First-principles data

With GGA-PBEsol, we obtain for Co3Fe13 in P4/mmm a mean spin polarisation of a current that phonons alone scatter of 62 %, a largest spin polarisation along any direction of a current that phonons alone scatter of 63 %, a size of the mean spin polarisation of a current that phonons alone scatter of 62 % and a phonon-limited resistivity at 300 K along the best direction of 6.72 μΩ cm.
Calculations on Ca2Pt7InP3 in I-4m2 with r2SCAN meta-GGA yield a formation energy of -0.95 eV/atom.
Calculations on the (104) surface of Ni3PtAl4 in P4/mmm (no spin) with r2SCAN meta-GGA yield a work function of 4.84 eV.
With HSE06 hybrid DFT, we obtain for HgTe (mercury telluride) in F-43m (temperature: 300) (remark: without scattering by electrons) a lattice thermal conductivity in its best direction at 300 K by the Boltzmann equation in HSE06 of 2.37 W/(m K), a mean lattice thermal conductivity with one isotope of each element at 300 K by the Boltzmann equation in HSE06 of 2.39 W/(m K), a lattice thermal conductivity along a at 300 K by the Boltzmann equation in HSE06 of 2.37 W/(m K), a lattice thermal conductivity along b at 300 K by the Boltzmann equation in HSE06 of 2.37 W/(m K) and a lattice thermal conductivity along c at 300 K by the Boltzmann equation in HSE06 of 2.37 W/(m K). As measured, it has a thermal conductivity of 0.02 W/(cm K) and a thermal conductivity of 2.1 W/(m K) (zincblende, polycrystal, 293 K, lattice part).
Calculations on CoMnB3 in Cmcm with r²SCAN, with independent particles yield a film's extinction coefficient k at 365 nm of 2.32 and a film's refractive index n at 365 nm of 2.41.
Calculations on rock-salt titanium carbide with r²SCAN+rVV10 yield a net magnetic moment of 0.00 μB/atom.
With r²SCAN, from the Fermi surface, we obtain for Pt3Al in P4/mbm a mean plasma frequency of 3.86 eV.
Calculations on Bi24O41P2 in P222 with r2SCAN meta-GGA yield a largest coupling of a longitudinal thickness vibration of 0.5 %, a largest longitudinal piezoelectric strain coefficient of 9.2 pC/N, a largest longitudinal piezoelectric stress coefficient of 0.42 C/m², a largest transverse coefficient e31,f of a clamped film of 1.04 C/m², a largest longitudinal piezoelectric voltage coefficient of 22.4 mV m/N and a largest harvesting figure e31,f²/ε of 2.2 GPa.
Calculations on SnMnTl2Te4 in I-42m with Meep, on r²SCAN with the gap of HSE06 yield a wire-grid extinction ratio at 365 nm of 32.2 dB and a wire-grid transmittance at 365 nm of 64 %.
Calculations on TlHgCa2 in Amm2 with r2SCAN meta-GGA yield a shear modulus of 18 GPa and a Young's modulus of 46 GPa.
Calculations on the (041) surface plane of Sc2Fe2Te5 in Cmc2_1 with r2SCAN meta-GGA yield a surface energy of 0.27 J/m2.
Calculations on monoclinic tungsten trioxide in P2_1/c with Slack's formula on r²SCAN+U's elastic constants yield a lattice thermal conductivity at 300 K by Slack's formula of 8.2 W/(m K).
Calculations on CdCu2GeSe2S2 in Pmn2_1 with r2SCAN meta-GGA yield an electronic permittivity of 9.24, a lowest optical vibration of 44 cm⁻¹, a highest vibration at Γ, with the longitudinal shift of 364 cm⁻¹, a largest principal refractive index of 3.12 and a mean Born charge of Ge of 2.67 e.
Calculations on Nb5InCa10O24 in P-1 (start: r²SCAN, carriers: electrons) with G₀W₀@r²SCAN, with spin-orbit coupling where it matters, averaged at 300 K, over all directions yield a mean electron mass by G0W0 of 1.41 mₑ.
With AMSET without the carriers' screening of phonons (r²SCAN's bands fitted to HSE06's, with spin-orbit coupling), we obtain for In5AgSe8 in P-42m a share of polar phonons in the pure crystal's scattering of electrons at 600 K of 97 %, a ratio of the best axis's peak power factor with electrons at 600 K by AMSET to the worst axis's at that doping of 1.1, a peak power factor with electrons at 600 K by AMSET along the best axis of 4.0 μW/(cm K²), a conductivity with 10¹⁹ electrons per cm³ at 600 K by AMSET of 138 S/cm and a mobility with 10¹⁹ electrons per cm³ at 600 K by AMSET of 86 cm²/(V s).
With r²SCAN+rVV10, we obtain for ErCsTe2 in R-3m a formation energy of -1.64 eV/atom.
With r2SCAN meta-GGA, we obtain for IrCr3N in Pm-3m a bulk modulus of 194 GPa.
With r²SCAN+rVV10, we obtain for SnSe (tin selenide) in I4mm a net magnetic moment of 0.00 μB/atom.
With r²SCAN+U, with PBEsol+U's ε∞, we obtain for Fe8O9 in P-1 a highest vibration at Γ, with the longitudinal shift of 565 cm⁻¹ and a largest principal refractive index of 2.65.
Calculations on CaSeO3 (calcium selenite) in P2_1/c with r2SCAN meta-GGA yield a net magnetic moment of 0.00 μB/atom.
With HSE06 hybrid DFT, we obtain for La5NaTe8 in I-4 a lattice thermal conductivity in its best direction at 300 K by the Boltzmann equation in HSE06 of 1.01 W/(m K).
With r²SCAN+rVV10, we obtain for CsHf2Te6 in Immm a formation energy of -0.89 eV/atom.
With r²SCAN, with independent particles, we obtain for ZnSr2F2 in I4/mmm a film's extinction coefficient k at 365 nm of 0.94 and a film's refractive index n at 365 nm of 1.71.
Calculations on In5CuTe8 in P-4 with r²SCAN+rVV10 with the gap of HSE06, with independent particles yield a highest principal long-wave refractive index of 3.16 and an energy of the single oscillator that stands for its dispersion of 3.1 eV.
With r2SCAN meta-GGA, we obtain for the (150) surface of Th2Au3Al4Si2 in Cmmm a surface energy of 1.34 J/m2.
With r²SCAN+rVV10, we obtain for Cd3(AsO4)2 (cadmium arsenate) in P2_1/c a volume of 13.8 Å³/atom. When Cd3(AsO4)2 (P21/c) is measured, the volume is 13.91 Å³/atom (diffraction).
Calculations on Al5O6(BO3) in Cmc21 with r2SCAN meta-GGA yield a density of 2.94 g/cm³, an energy above competing phases of -2 meV/atom and a cohesive energy of 6.51 eV/atom. Experiment gives Al5O6(BO3) (Cmc21) a density of 2.92 g/cm³ (ceramic, 99% dense).
Calculations on Cu2GaAlS4 in I-4 with r²SCAN+rVV10 yield a bulk modulus of 91 GPa.
With r²SCAN, for the best-conducting or the mean polarisation, we obtain for Ti2NbO6 in P42/mnm an energy of the lowest plasmon for the best-conducting or the mean polarisation of 1.33 eV.
With r²SCAN with the gap of HSE06, with independent particles, we obtain for spinel ZnGa2O4 in Fd-3m a film's extinction coefficient k at 193 nm of 0.26 and a film's refractive index n at 193 nm of 2.11.
Calculations on Ca5Sn2As6 in Pbam with r²SCAN+rVV10 yield a formation energy of -1.05 eV/atom.
With GGA-PBEsol, we obtain for Hf3NaN4 in P6_3/mmc a volume of 12.2 Å³/atom.